With derived from a Pourbaix diagram (r2SCAN, with tabulated energies of ions and oxides), we obtain for NiTeSe in C2/m a largest driving force per Ni atom to decompose in water at pH 0 from −0.2 to 0.2 V of 0.50 eV.